Calculated properties

According to PW91, bismuth indium oxide (BiIn₃O₆) [R3, No. 146] (biaxial ε∥ = +1.2%, (112̄0) plane) has a conduction-band effective mass of 0.98 m₀.
According to PBEsol, ZrGeO4 [I-4m2] (at 2 GPa) has a conduction-band effective mass of 0.60 m₀.
At the SevenNet-0 (machine-learned potential) level, molybdenum chromium nitride (Mo₅CrN₆) [C2/m, No. 12] (biaxial ε∥ = -2%, (001) plane) shows an energy relative to the unstrained structure of 14.06 meV/atom and an average in-plane normal stress (+ tensile, − compressive) of -11.49 GPa.
According to PBEsol, sodium gold fluoride (NaAuF₄) [I4/mcm, No. 140] (biaxial ε∥ = +2%, (110) plane) has a volume of 14.2 Å^3/atom. Experimentally, unstrained NaAuF4 (I4/mcm) has a volume of 13.90 Å³/atom (diffraction).
According to MACE-MPA-0 (machine-learned potential), SiGe [P3m1, No. 156] has a lowest Γ-point phonon frequency excluding acoustic modes (imaginary reported as negative) of 62.51 cm-1.
According to PBEsol, gallium aluminum arsenide (Ga₅AlAs₆) [P3m1, No. 156] (biaxial ε∥ = -2.4%, (0001) plane) has a harmonic average of the effective mass of holes over crystal directions of 0.116 m₀, an energy relative to the unstrained structure of 14.35 meV/atom and an average in-plane normal stress (+ tensile, − compressive) of -4.252 GPa.
According to r²SCAN+D3(BJ)-ATM, barium titanium tin oxide (Ba₃Ti₂SnO₉) [Cmmm, No. 65] (uniaxial strain ∥ [100]: -1.2%) has a volume of 13.0 Å^3/atom.
At the GFN1-xTB (tight binding) level, 2H-WSSe shows a C33 of 88.19 GPa and a C44 of 15.04 GPa.